Simulation summary

[HSE06] K2Mn(SO4)2·2H2O [P-1], on the r2SCAN+U structure: calculated lowest direct bandgap = 6.08 eV
[PBEsol] cryolite (sodium aluminum fluoride): unit-cell parameter a = 5.401 angstrom, length of lattice vector b = 5.615 angstrom, c = 9.455 angstrom, β angle = 124.68 ° [observed: a = 5.414 Å (monoclinic alpha phase, 295 K, P21/n setting, diffraction, on the paper's own axes)]
[r2SCAN] YbCl2 [Pbca]: crystal cohesive energy = 4.14 eV per atom
[PBE0] Lu₅Ge₃ [P6₃/mcm]: atomic volume = 23.2 Å3/atom